Calculated properties

Crystal	Space group	System	Functional	Remark	Calculated band gap [eV]	measured
Cu₇Co	Fm3̄m, no. 225	-	HISS	not the ground state	0.0	-
Rb2VF4	I4/mmm	-	PBEsol+SOC	-	0.9	-
SiO₂	Ibam, no. 72	biaxially strained by -2.4% in the (010) plane	HISS	-	8.8	unstrained SiO2 (amorphous, fused silica): band gap = 8.9 eV
B₅Al₃P₅As₃	P3m1, no. 156	-	GAM	-	0.0	-
ZrS₂	R3̄m, no. 166	biaxially strained by +1% in the (0001) plane	HSE06+D3(BJ)	-	1.5	unstrained ZrS2 (1T octahedral layered, P-3m1): band gap = 1.68 eV
YRhC₂	Amm2, no. 38	-	SCAN	-	0.0	-
La₂Mn₂O₃Te₂	I4/mmm, no. 139	biaxially strained by -1.6% in the (100) plane	PBEsol+DMFT	-	2.5	-
Fe₂NiGa	F4̄3m, no. 216	-	optB88-vdW	-	0.0	-
CaCdCu₄O₆	Pmm2, no. 25	biaxially strained by -1.5% in the (100) plane	HSE06 hybrid DFT	-	0.0	-
Ba2In2O5	Ima2	-	DD-PBE0+SOC	-	2.8	optical gap = 2.94 eV (at an unstated temperature, by diffuse reflectance spectroscopy, on a polycrystal)
Ca₂MgS₃	P3̄m1, no. 164	-	DFT-LDA	-	2.2	-
TaGe₂	P6₂22, no. 180	external pressure of 15 GPa	HSE06 hybrid DFT	-	0.0	TaGe2 (C40, P6222) at ambient pressure: band gap = 0 eV (a metal, no gap)
BaZn₃O₄	Cmmm, no. 65	-	HSE12s	-	1.9	-
SnCl₃	C2/m, no. 12	external pressure of 2 GPa	TASK	doubtful: the cells may differ in a second way, such as a distortion that only some of them made, so their differences needn't come from the stated change	3.3	-
Fe₂Co	Fd3̄m, no. 227	using the Fe₂Pd cell parameters	HSE06 hybrid DFT	-	0.0	-
Y₂NiZn	P4/mmm, no. 123	using the Y₂AuZn cell parameters	HSE06 hybrid DFT	-	0.0	-
Ta3Ir2In3	P-62m	-	DFT-LDA	-	0.0	-
L10 AuCu	P4/mmm	-2.4% uniaxial strain along [001], other dimensions held	GGA-PBEsol	-	0.0	-
MgHe₂TiF₆	Fm3̄m, no. 225	-	HLE16	-	4.3	-
BaCa₂P₂	P3̄m1, no. 164	ε_[112̄0] = -1.5%, uniaxial	SCAN	-	1.7	-
BiAlO₃	P4mm, no. 99	-	HSE06 hybrid DFT	-	3.0	-
AlBN₂	Cm, no. 8	-	HSE06 hybrid DFT	-	4.3	-
W₃Te₅Se	Cm, no. 8	using the W₃Te₅S cell parameters	PBE0-1/3	-	2.4	-
AgHg₂InSe₄	I4̄2m, no. 121	biaxially strained by -3% in the (001) plane, cell otherwise fixed	rev-vdW-DF2	-	0.0	-